Computed values

[HSE06+D3] SiH (P-3m1): cell volume per atom = 15 Å3/atom [observed: volume = 17.15 Å³/atom (diffraction)]
[hybrid DFT (HSE06)] dibismuth tetroxide (C2/c): calculated smallest valence-to-conduction band separation at the same k-point = 2.35 eV, calculated electronic band gap Eg with SOC included = 2.22 eV, density ρ = 8.95 g/cm³, E_compound − E_competing phases = 28 meV per atom [observed: optical gap = 2.0 eV (monoclinic, powder, UV-Vis diffuse reflectance), optical gap = 2.0 eV (at an unstated temperature)]
[a hydrogen-like model (on r2SCAN's band mass)] CuMgHgInS4 (I-4), H interstitial (H_i) (remark: a hydrogen-like estimate): position of the defect's donor level below E_CBM = 0.02 eV, deepest defect level measured from the nearest band edge = 0.02 eV
[DFT (r2SCAN)] YAgO2 (R-3m): net magnetization = 0.0 μ_B/atom
[DFT (r2SCAN)] ScAl6BC6 (R-3m): cell volume per atom = 11 Å3/atom
[DFT (r2SCAN)] Y5GaSiS3(010) surface (Cm): molecular NH3 adsorption energy (DFT, r2SCAN) = -0.99 eV
[DFT (r2SCAN)] Ba2SrBi6Ta6O27(101) surface (Immm): E_surf = 1.0 J m-2
[r2SCAN+rVV10] Nb3SeS4 (P3m1): E_f = -1.2 eV atom⁻¹
[r2SCAN+rVV10] KNaSr3Ir8Si8 (I4mm): shear modulus = 54 GPa, E-modulus = 131 GPa
[r2SCAN+rVV10] CsTi2ZnSb5 (Cmmm): cell volume per atom = 29 Å3/atom
[DFT (PBEsol)] HfZr4Ge3 (I4/mcm): cell volume per atom = 19 Å3/atom
[DFT (r2SCAN)] Y6Hf12Ga4N9 (C2/m): shear modulus = 104 GPa, E-modulus = 256 GPa